MgZnO2 (P4mm); DFT (PBEsol); mean atomic volume 10 A^3/atom
baddeleyite titania; PET-OMat-S (machine-learned potential); mean atomic volume 10 A^3/atom [observed: volume = 8.68 Å³/atom (diffraction)]
MoSTe (R3m); optB88-vdW; mean atomic volume 22 A^3/atom
AlBAs2 (P-3m1); PBE+D4; mean atomic volume 17 A^3/atom
PbSnSe2 (R-3m); AM05; mean atomic volume 28 A^3/atom
ordered Sn0.25Ge0.75O2 (Cmmm), -1.2% uniaxial strain along [010]; DFT (PBEsol); mean atomic volume 10 A^3/atom
ordered W0.25Mo0.75S2 (Cm), -1% uniaxial strain along [010]; PBE+D3(BJ); mean atomic volume 17 A^3/atom
monteponite (cadmium(II) oxide); DFT (PBE); mean atomic volume 14 A^3/atom [observed: volume = 12.94 Å³/atom (diffraction)]
HfMoN2 (P-6m2); r2SCAN+D3(BJ)+SOC; mean atomic volume 11 A^3/atom
Ru3Ga4 (C2/m), -1% biaxial strain in the (100) plane; PET-MAD-S 1.6 (machine-learned potential); mean atomic volume 16 A^3/atom
FePtPdNi (Pmmm); EAM (force field); mean atomic volume 13 A^3/atom
Zr4SSe6Te (P3m1), -0.5% biaxial strain in the (0001) plane; GFN1-xTB (tight binding) (remark: doubtful: it relaxed to a cell whose proportions differ from the given one's by over 8%); mean atomic volume 24 A^3/atom